Computed values

We ran LDA on ordered Zn0.75Cd0.25O [Pm-3m, cubic] (remark: doubtful: the cell and its end members may not have kept one structure) and found that its enthalpy of mixing ΔH_mix from the Fm-3m end members ZnO and CdO is 102.3 meV per atom.
When intermetallic V3Ni2 [I4/mmm, tetragonal] (-1% uniaxial strain along [001]) is calculated with vdW-DF3-opt1, the electronic density of states near the Fermi level (within about 0.2 eV) is 0.933 states/eV per atom, the energy difference ΔE with respect to the unstrained lattice is 1.245 meV per atom and the uniaxial stress σ (positive in tension) is -3.102 GPa.
We ran N12 on CsRb2Br3 (cesium rubidium bromide) [P-3m1, trigonal] and found that its ε(0) is 6.
When PtNi [R-3m] (+1% biaxial strain in the (11-20) plane, other dimensions held) is calculated with MEAM (force field), the lowest optical phonon frequency at Γ (imaginary shown as negative) is 131.6 1/cm.
We ran r2SCAN+D3(BJ)-ATM on intermetallic VRuPtAu [Pmmm, orthorhombic] (+3% biaxial strain in the (100) plane, other dimensions held) (remark: doubtful) and found that its net magnetic moment μ is 0.1 μ_B/atom.
When Zr4GaC2S [P-6m2, hexagonal] is calculated with AM05, the electronic density of states near the Fermi level (within about 0.2 eV) is 0.275 states/eV per atom.
We ran PBEsol on Al2W5 [R-3m] and found that its average volume per atom is 15 A^3/atom.
We ran PBEsol on Mg3Y6Al2In [Immm] (+1.5% shear strain between [010] and [001]) and found that its lowest optical phonon frequency at Γ (imaginary shown as negative) is 50.33 1/cm.
When lonsdaleite Si (+2% biaxial strain in the (11-20) plane, other dimensions held) is calculated with HSE06, the computed VBM–CBM gap is 0.9 eV. Experimentally, unstrained Si (4-layer polytype, P63/mmc) has a band gap of 1.2 eV (optical transmission).
We ran HSE06 on intermetallic W2TaAl [P42/mmc, tetragonal] (remark: doubtful) and found that its electronic density of states near the Fermi level (within about 0.2 eV) is 0.286 states/eV per atom.
When intermetallic MnAu5 [P-62m, hexagonal] (at 6 GPa) is calculated with MACE-MPA-0 (machine-learned potential), the lowest optical phonon frequency at Γ (imaginary shown as negative) is 52.17 1/cm.
When SrGe2Bi [P4/mmm, tetragonal] is calculated with r²SCAN, the formation energy per atom is -0.2 eV/atom.
We ran SevenNet-0 (machine-learned potential) on YInV2O8 (yttrium indium vanadium oxide) [I-4, tetragonal] and found that its bulk modulus is 137 GPa.
We ran PBEsol on ZnCd5S4Se2 [Cm, monoclinic] and found that its transverse sound velocity vt of the polycrystalline aggregate is 1.889 km s⁻¹ and its θD from elastic constants is 217.1 K.
When RbNaAuSb (rubidium sodium gold antimonide) [Ama2, orthorhombic] is calculated with r²SCAN, the hole effective mass (harmonic mean over directions) is 0.632 mₑ.
When KMg4As3 (potassium magnesium arsenide) [P4/mmm, tetragonal] is calculated with PBEsol (remark: doubtful), the VRH Poisson's ratio is 0.350.
When hexagonal Mn3Ge [P63/mmc, hexagonal] (-2.25% uniaxial strain along [0001]) is calculated with HISS (remark: doubtful; without LO-TO splitting), the maximum zone-center phonon frequency (no LO-TO splitting) is 240 1/cm.
We ran r2SCAN+rVV10 on CdO (cadmium oxide) [P3221, trigonal] (on the lattice of HgO) and found that its electronic density of states near the Fermi level (within about 0.4 eV) is 0.160 states/eV per atom.
When ordered Mg0.2Hg0.4Zn0.4Se [I-4m2, tetragonal] is calculated with HSE06, the computed VBM–CBM gap is 1.1 eV.
When SrIrGe2 (strontium iridium germanide) [R-3m, rhombohedral] is calculated with PBEsol, the direction-averaged resistivity scaling figure of merit (ρ0λ) is 16.17 10⁻¹⁶ Ω m², the resistivity–mean free path product in the basal plane is 12.35 10⁻¹⁶ Ω m², the ρ × λ parallel to the c axis is 42.39 10⁻¹⁶ Ω m², the VRH Poisson's ratio is 0.327, the longitudinal wave velocity of the polycrystalline aggregate is 3.901 km s⁻¹ and the transverse sound velocity vt of the polycrystalline aggregate is 1.979 km s⁻¹.
When Ta2MoSe4Te2 [P3m1, trigonal] (-3.6% uniaxial strain along [11-20]) is calculated with HSE06, the electronic density of states near the Fermi level (within about 0.2 eV) is 0.497 states/eV per atom.
We ran r²SCAN on wurtzite ZnSe [P63mc] and found that its lowest optical phonon frequency at Γ (imaginary shown as negative) is 54.63 1/cm, its average ε∞ is 6.298 and its static refractive index n(0) averaged over directions is 2.510. In experiments on ZnSe (cubic, F-43m), the refractive index is 2.6 (single crystal, at 633 nm). In experiments on ZnSe (phase not stated), the electronic permittivity is 5.9 (optical dielectric constant).
When ZrTaB4 (zirconium tantalum boride) [P6/mmm, hexagonal] (1 + 1 superlattice) is calculated with LDA, the computed VBM–CBM gap is 0.0 eV.
When Cu2ScInW4O16 [C2, monoclinic] is calculated with SevenNet-0+D3(BJ) (machine-learned potential), the transverse sound velocity vt of the polycrystalline aggregate is 2.286 km s⁻¹ and the θD from elastic constants is 336.5 K.